Simulation summary

Formula	Space group	Case	Functional	Remark	Result	expt.
SnTl₂O₃	Pnma	-	G0W0@r²SCAN	-	calculated difference between the direct and fundamental G0W0 band gaps without excitonic effects 0.31 eV	-
Sn₂ZnCdSb₄	I4̄	gap: own, wavelength: 193, period: 100, width: 30, height: 150	Meep, on r²SCAN+rVV10	-	extinction ratio of the wire-grid polariser at a wavelength of 193 nm 10.2 dB; wire grid polarizer transmission (193 nm) 27 %	-
Mg2ZnSeS2	Cmc21	-	G0W0 with spin-orbit coupling	-	calculated band gap Eg 4.50 eV	-
MgOHF	Pnma	-	HSE06	-	magnetization M 0.00 μB per atom	-
Sr6Mg23	Fm-3m	(100) surface	r²SCAN	-	specific surface energy 0.66 J m⁻²	-
AuCu₂Y₄Sb₈	I4̄2m	-	r²SCAN+rVV10	-	mean atomic volume 24.1 A^3/atom	-
Sc₂Si₂O₇	P1̄	-	r²SCAN	-	ω_max(Γ) without LO-TO splitting 1080 cm-1; scattering efficiency S of the strongest band at Raman shifts from 120 to 400 cm⁻¹ 19.9 10⁻⁹ per cm and steradian; Raman area ratio A_peak/A_total (strongest peak within 120–400 cm⁻¹ over full spectrum) 6 %; Raman efficiency summed over all non-longitudinal modes between 120 and 400 cm⁻¹ 183.2 10⁻⁹ per cm and steradian	-
ZrY₂N₃ (131)	C2/m	-	r²SCAN	-	work function Φ 1.68 eV	-
PdRhLa₃	P2₁/c	-	r²SCAN, for the best-conducting or the mean polarisation	above a zero of ε1 at 2.74 eV that is too damped to count	lowest plasmon excitation energy (polarization-averaged or polarized along the best-conducting direction) 10.64 eV	-
IrHf₂N₂ (110)	I4/mmm	-	r²SCAN	-	work function Φ 3.46 eV	-
BeCaO₂	P2₁2₁2₁	-	r²SCAN	-	bulk modulus B0 148 GPa	-
Li₂B₂S₅	C2/c	-	r²SCAN+rVV10	-	mean atomic volume 15.2 A^3/atom	Li2B2S5 (Cmcm): volume = 19.45 Å³/atom (diffraction)
Pd₂Zr	I4/mmm	-	phonons alone in r²SCAN, at 300 K	-	electron λ_mfp (300 K, r2SCAN) 9.7 nm	-
In₃CuCa₂	Cm	-	phonons alone in r²SCAN, at 300 K	-	electron MFP at 300 K (r²SCAN, incl. SOC correction if any) 8.3 nm; phonon contribution to the electrical resistivity at 300 K 28.26 micro-ohm cm	-
Cd5Se4S	Imm2	-	r²SCAN+rVV10	-	mean atomic volume 27.7 A^3/atom	-
Ca2Al2Sn2O9	Pbcn	-	r²SCAN	-	magnetization M 0.00 μB per atom	-